Task: estimate the r2SCAN result for brannerite-type ZnV$_2$O$_6$ (at p = 8 GPa).
Answer: longest distance from O to its first shell of neighbours 1.826 Å and change in volume -6.467 %

Task: estimate the PBE+D4 result for LiBOTe (Pmm2).
Answer: density of states within about 0.2 eV of the Fermi level 0.207 states/eV per atom and mean Fermi velocity 8.358 10⁵ m/s

Q: What does PBEsol give for Mg2ZrTiO6 (P4/mmm) (at 5 GPa, started as P4/mmm)?
A: The calculated band gap is 1.13 eV.

Q: What does LDA give for CdGeP$_2$ (#160) (+3% equibiaxial strain in (0001))?
A: The calculated band gap is 0.00 eV.
In the lab, unstrained CdGeP2 (I-42d) shows a band gap of 1.72 eV.

Task: estimate the LDA result for gamma-Si3N4 (Fd-3m).
Answer: calculated smallest direct gap 3.300 eV
Experiment gives Si3N4 (Fd-3m) a band gap of 4.85 eV (powder, soft X-ray emission and absorption).

Task: estimate the PET-MAD-S 1.6 (machine-learned potential) result for Ca$_4$ZnBi (#99).
Answer: bulk modulus 27 GPa

Task: estimate the r2SCAN result for BaCaMg$_4$P$_4$ (#10) (+3% equibiaxial strain in (100)) (remark: doubtful).
Answer: energy relative to the unstrained cell 15.99 meV/atom

Task: estimate the PBE result for rhombohedral BiFeO3 (R3c).
Answer: largest spin moment on one atom 3.747 μB
In the lab, it shows an ordered moment of 4.11 μB (rhombohedrally distorted perovskite, single crystal, for Fe).

Q: What does LDA give for Mn$_2$TlS$_2$ (#139)?
A: The formation energy is -0.55 eV per atom.

Task: estimate the PBE result for Cd3SnTe4 (Imma).
Answer: formation energy -0.29 eV per atom

Q: What does LDA give for Pb$_2$Ge$_2$Se$_3$Te$_3$ (#8) (-1.5% equibiaxial strain in (001))?
A: The volume is 26.1 Å³ per atom.

Q: What does PET-MAD-S 1.6 (machine-learned potential) give for KAgPdBr4 (Pmmm)?
A: The formation energy is -0.94 eV per atom.

Task: estimate the PBE result for HgZn2STe2 (P3m1).
Answer: volume 28.6 Å³ per atom

Task: estimate the RPBE result for ordered Zr$_{0.5}$Ti$_{0.5}$H$_2$ (#12) (remark: doubtful: it includes the strain energy of another functional's geometry).
Answer: formation energy -0.42 eV per atom

Task: estimate the r2SCAN result for Fe$_2$Se$_3$O$_9$ (#176) (uniaxially strained by -1.5% along [0001]) (remark: not the ground state; doubtful).
Answer: hole mass (harmonic mean over directions) 3.358 m_e

Task: estimate the HSE06@PBE result for YTaBr2Cl6 (P1) (+1% uniaxial strain along [001], other dimensions held).
Answer: calculated band gap 3.00 eV

Q: What does PBE give for SrPbTi$_2$O$_6$ (#123) (+1% equibiaxial strain in (001)) (remark: doubtful)?
A: The hole mass (harmonic mean over directions) is 1.725 m_e.

Q: What does PBE give for WNb (#221) (at p = 4 GPa)?
A: The density of states within about 0.2 eV of the Fermi level is 0.593 states/eV per atom and the mean Fermi velocity is 8.095 10⁵ m/s.

Q: What does PBE give for KSrCO$_3$F (#187) (+1% equibiaxial strain in (11$\bar{2}$0))?
A: The lowest optical phonon at the zone centre (negative if imaginary) is 65.07 cm⁻¹, the mean electronic relative permittivity is 2.295 and the long-wavelength refractive index (mean over directions) is 1.515.

Task: estimate the PBE result for ZrMn$_6$Ga$_6$ (#71).
Answer: largest spin moment on one atom 1.860 μB

Task: estimate the MACE-MPA-0 (machine-learned potential) result for LaAl$_3$O$_6$ (#156).
Answer: elastic constant C11 193.2 GPa, elastic constant C12 132.4 GPa, elastic constant C13 31.61 GPa, elastic constant C33 74.10 GPa and elastic constant C44 21.67 GPa

Task: estimate the PET-OMAD-S (machine-learned potential) result for GeO$_2$ (#15).
Answer: volume 15.9 Å³ per atom
In experiments on GeO2 (P42/mnm), the volume is 9.20 Å³/atom (diffraction).

Task: estimate the PET-MAD-S 1.6 (machine-learned potential) result for GeSi$_2$ (#156).
Answer: volume 21.0 Å³ per atom

Q: What does r2SCAN give for MoO$_2$Br$_2$ (#9) (+3% shear deformation between [001] and [010])?
A: The hole mass (harmonic mean over directions) is 1.406 m_e.